Simulation summary

At the DFT (PBEsol) level, Pt4NiCd (P4/mmm) shows a bulk modulus K of 232 GPa. At the DFT (PBEsol) level, AsFeTi (P-62m) shows a bulk modulus K of 206 GPa. At the MACE-MPA-0 (machine-learned potential) level, AgCo6 (C2/m) shows a bulk modulus K of 163 GPa. At the MACE-MPA-0 (machine-learned potential) level, CuIn5Yb (P4/mmm) shows a bulk modulus K of 47 GPa. According to PET-OMAD-S (machine-learned potential), Hf3Zr3Ta2N2 (Fmmm) has a bulk modulus K of 152 GPa. According to MACE-MPA-0 (machine-learned potential), Li2O2Sr (I41/amd) has a bulk modulus K of 61 GPa. Experiment gives GeSe (Pnma) at ambient pressure a bulk modulus of 37.9 GPa. According to rev-vdW-DF2, GeSe (P63/mmc) (pressure: 2 GPa) has a bulk modulus K of 63 GPa. According to PET-OMat-S (machine-learned potential), IrNi4 (Immm) has a bulk modulus K of 217 GPa.